| compound | space group | case | experimental value | theory | remark | result |
|---|---|---|---|---|---|---|
| 3C-SiC | - | -2.4% [110] uniaxial strain | unstrained SiC (zincblende, F-43m): electron mass 0.31 m_e | MS2 | - | electron band mass 0.29 m₀ |
| Ca3NSb | Pm-3m | +1.6% [001] uniaxial strain | - | TASK | - | harmonic average of the effective mass of holes over crystal directions 0.276 m₀ |
| B1 MgO | - | - | bulk modulus 164 GPa | LDA | - | incompressibility 172 GPa |
| In3BN4 | R-3m | - | - | r2SCAN | - | mass per unit volume 7.829 g/cm³; nearest-neighbor distance averaged over all atoms 2.186 Å; cell parameter a 3.128 Å; unit cell dimension c 30.89 Å; avg. NN distance at the B site (6 neighbors) 2.037 Å |
| rutile GeO2 | P4_2/mnm | under biaxial strain of -1.5% in the (001) plane | unstrained GeO2 (P42/mnm): a = 4.395, c = 2.86 Å (X-ray diffraction); unstrained GeO2 (rutile, P42/mnm): density 6.2777 g/cm³ (298 K, X-ray density) | PBEsol | - | cell parameter a 4.364 Å; unit cell dimension c 2.915 Å; mass per unit volume 6.260 g/cm³; nearest-neighbor distance averaged over all atoms 1.885 Å; shortest O nearest-neighbour distance 1.885 Å; maximum distance from O to its first-shell neighbors 1.888 Å |
| pyrite-type PdSb2 | - | - | - | PET-OMAD-S (machine-learned potential) | - | incompressibility 95 GPa |
| beta-LiPb | - | - | - | PET-OMAD-S (machine-learned potential) | without LO-TO splitting | top zone-centre optical mode 249 cm-1 |
| PbFCl-type LaSF | - | - | volume 19.09 Å³/atom (diffraction) | PBEsol | - | atomic volume 18.4 A^3/atom |
| ordered Cs0.5Na0.5F | P4/mmm | - | - | PBEsol | doubtful: the cell and its end members may not have kept one structure | mixing energy relative to CsF and NaF in the Fm-3m structure 222.4 meV per atom |
| zincblende CdTe | - | under biaxial strain of -1.5% in the (110) plane | unstrained CdTe (zincblende, F-43m): bulk modulus 42.4 GPa | PBEsol | - | incompressibility 45 GPa |
| Ga2AlPAs2 | I-4m2 | - | - | PBE | - | formation energy per atom -0.41 eV/atom |
| YZnPb | F-43m | - | - | PBEsol | without LO-TO splitting | top zone-centre optical mode 175 cm-1 |
| ordered Hf0.75Zr0.25N | P-6m2 | - | - | LDA | doubtful: it includes the strain energy of another functional's geometry | formation energy per atom -2.38 eV/atom |
| LaNi2B2C | I4/mmm | - | - | TPSS | - | DOS within ~0.2 eV of E_F 0.379 states/eV per atom |
| Hf2Ge | I4/mcm | under biaxial strain of +1.5% in the (001) plane | - | SevenNet-l3i5 (machine-learned potential) | - | total energy per atom referenced to zero strain 6.729 meV per atom; average in-plane stress (tensile positive) 3.655 GPa |
| ordered Ga0.5Al0.5N | P3m1 | - | - | PET-MAD-S 1.6 (machine-learned potential) | - | formation energy per atom -1.16 eV/atom |